Calculated properties

| formula | symmetry | case | method | remark | result | experiment |
|---|---|---|---|---|---|---|
| Sn₂SSe₃ | R3̄m, no. 166 | free-standing 2D crystal, 2L | HSE06+D3 | - | calculated minimum direct energy gap 1.473 eV | - |
| L10 CoPt | P4/mmm, no. 123 | - | PET-OMat-S (machine-learned potential) | - | average volume per atom 13 Å3/atom | volume = 13.34 Å³/atom (diffraction) |
| La2PdCuGe2 | P-6m2 | Si substituting for Ge (next to 3 Pd), 5.56% Si | r2SCAN | - | unit-cell parameter a 4.308 Å; c-axis length 8.457 Å; ⟨d_NN⟩ (dopant site, 3-fold coordination) 2.414 Å; lattice volume change on a per-atom basis -0.140 % | - |
| CdGaSbTe (112̄0) surface | R3m, no. 160 | 8.8 Å thin film | TASK | - | ionization potential 5.1 eV | - |
| Sn₃Ge₅ | Pmm2, no. 25 | aluminum-for-tin substitution (AlSn) (site 1 of 3), sublattice concentration 1/12 | PBEsol | - | density of states N(E) averaged over approximately E_F ± 0.4 eV 0.150 states/eV per atom | - |
| Pb3Sn3Te2Se4 | Cm | - | SG4 | doubtful: it includes the strain energy of another functional's geometry | E_f -0.4 eV per atom | - |
| HgZnO₂ | R3̄m, no. 166 | - | SevenNet-0 (machine-learned potential) | - | average volume per atom 14 Å3/atom | - |
| Ge₆SiC (112̄0) surface | R3m, no. 160 | 7.6 Å thin film | r2SCAN | - | surface energy 0.9 J/m² | - |
| ScAuGa | P6₃/mmc, no. 194 | neutral gallium on the scandium site (GaSc), simulation box of 36 atoms | r2SCAN | - | density of states N(E) averaged over approximately E_F ± 0.4 eV 0.479 states/eV per atom | - |
| Ta₂Nb₆AsP₇ | Pm, no. 6 | neutral niobium self-interstitial (Nbᵢ), relative to the pure elements, supercell of 32 atoms | PBEsol | - | E_form 5.7 eV | - |
| Ti₁₀Ga₆N | P3̄1m, no. 162 | tungsten-for-titanium substitution (WTi) (site 2 of 3), sublattice concentration 1/20 | r²SCAN+D3(BJ)-ATM | - | ΔE_sub 0.7 eV | - |
| Cd₃ZnSe₄ | I4̄2m, no. 121 | - | PBEsol | - | average volume per atom 26 Å3/atom | - |